First-principles data

hexagonal BaMg₃Cd₂ (P6/mmm) by r2SCAN → calculated band-gap energy 0.00 eV
trigonal Li₂Mg(CN₂)₂ (P3̄m1) by HSE06 → calculated band-gap energy 5.11 eV
Cs4Cu3Cd5Sb15 (R3) by HSE06 → calculated band-gap energy 0.97 eV
orthorhombic Tc₂SeS₃ (Imm2) by r2SCAN → calculated band-gap energy 0.33 eV
thortveitite-type Mg2As2O7 (C2/m) by HSE06 → calculated band-gap energy 5.58 eV
orthorhombic K₂PdTe₂ (Immm) by HSE06 → calculated band-gap energy 0.89 eV
Na2ThSb2 (P-3m1), start: r²SCAN by GW (G₀W₀@r²SCAN) → calculated band-gap energy 1.18 eV
tetragonal KAlSiO₄ (I4̄) by HSE06 → calculated band-gap energy 6.49 eV
trigonal SrCdSbH (P3m1) by DD-r²SCANH with spin-orbit coupling → calculated band-gap energy 1.75 eV
hexagonal GeH (P6₃mc) by HSE06 → calculated band-gap energy 1.78 eV
monoclinic PbY₂Te₄ (P2/m) by G0W0 with spin-orbit coupling → calculated band-gap energy 1.74 eV
chalcostibite CuSbS₂ by HSE06 → calculated band-gap energy 1.62 eV [observed: band gap = 1.5 eV]
γ-GaSe (R3m), start: r²SCAN by GW (G₀W₀@r²SCAN) → calculated band-gap energy 2.05 eV [observed: band gap = 2.0 eV]
Li2Hg2Te3 (Imm2) by HSE06 → calculated band-gap energy 1.22 eV
cubic Na₁₄F₁₃ (Fm3̄m) by HSE06 → calculated band-gap energy 2.16 eV
RbCuS (Cmcm) by DD-r²SCANH with spin-orbit coupling → calculated band-gap energy 3.75 eV
orthorhombic CaIn₇Sn (Cmmm) by r2SCAN → calculated band-gap energy 0.00 eV
RhTi4N3 (R-3m) by r2SCAN → calculated band-gap energy 0.00 eV
orthorhombic ZnCN₂ (Cmc2₁) by HSE06 → calculated band-gap energy 4.43 eV [observed: ZnCN2 (I-42d): band gap = 4.32 eV (indirect gap)]
orthorhombic CaInBr₃ (Cmcm) by HSE06 → calculated band-gap energy 3.88 eV
monoclinic ErTaO₄ (P2/c) by HSE06 (remark: 4f levels left out) → calculated band-gap energy 5.72 eV
orthorhombic Cs₂GaBiH₂ (Imm2) by G0W0 with spin-orbit coupling → calculated band-gap energy 2.00 eV
monoclinic GeSi₂O₆ (C2) by r2SCAN → calculated band-gap energy 5.58 eV
cubic Ba₂LuAsO₆ (Fm3̄m) by HSE06 → calculated band-gap energy 5.14 eV
orthorhombic NbO₂I (Ama2) by HSE06 with spin-orbit coupling → calculated band-gap energy 1.44 eV
rhombohedral Na₂PbTeO₆ (R3̄) by HSE06 → calculated band-gap energy 1.92 eV
cubic Ni₃MnO₄ (Pm3̄m) by r²SCAN+U → calculated band-gap energy 1.56 eV
hexagonal BaTiS₃ (P6₃mc) by HSE06 → calculated band-gap energy 0.73 eV [observed: BaTiS3 (quasi-1D hexagonal, P63cm): band gap = 0.28 eV (optical absorption)]
tetragonal Mg₂Cu₂GeSi (P4/nmm) by r2SCAN → calculated band-gap energy 0.00 eV
triclinic Zr(SCN)₂Cl₂ (P1̄) by r²SCAN+D4 → calculated band-gap energy 1.93 eV
orthorhombic LuBeF₅ (Pnma) by r2SCAN → calculated band-gap energy 7.25 eV
Ru2Al2Si (P-3m1) by r2SCAN → calculated band-gap energy 0.00 eV